Computed values

yttrium monobromide [R-3m, No. 166] | r²SCAN+D4 | volume per atom 30.9 Å^3/atom
γ-TiCu [P4/nmm, No. 129] | PBE | B_0 132 GPa
delafossite AgFeO2 [R-3m] | HSE06 | theoretical direct gap E_g^dir 2.46 eV | ρ_calc 6.51 g cm⁻³; vs experimental value: optical gap 1.82 eV (3-layer polytype, powder, diffuse reflectance), density 6.39 g/cm³ (delafossite, single crystal, Berman balance in toluene)
Li2GeWO6 [Pnn2, No. 34] | r2SCAN | volume per atom 10.1 Å^3/atom
B1 silver bromide | HSE06 | theoretical energy gap 2.03 eV; vs experimental value: band gap 2.8 eV
Li3TaS4 [Pmn21, No. 31] | HSE06 | theoretical direct gap E_g^dir 3.98 eV | ρ_calc 3.14 g cm⁻³ | decomposition energy (negative if stable) 14 meV atom⁻¹
Ba2AuP [I41/amd, No. 141] | r2SCAN | magnetization M 0.00 Bohr magnetons per atom
NaGdRhH6 [F-43m, No. 216] | r2SCAN (remark: the magnetic order is undecided) | largest atomic magnetic moment 6.92 Bohr magnetons | magnetization 0.00 T | abs(P(E_F)) 0.0 % | magnetic energy difference ΔE = E_other − E_FM (lowest-energy other order) -2 meV per magnetic atom
DyPd2Ga [P63/mmc, No. 194] | PBE | formation energy -0.89 eV atom⁻¹
KCu2F6 [Ima2, No. 46] | r²SCAN+rVV10 | abs(P(E_F)) 0.0 % | magnetic energy difference ΔE = E_other − E_FM (lowest-energy other order) -49 meV per magnetic atom
PbOs2O6 [Cmmm, No. 65] | r2SCAN | ρ_calc 9.36 g cm⁻³ | decomposition energy (negative if stable) 76 meV atom⁻¹ | atomisation energy per atom 5.12 eV atom⁻¹
Lu2HgTe4 [P-3m1, No. 164] | r²SCAN+rVV10 | formation energy -1.07 eV atom⁻¹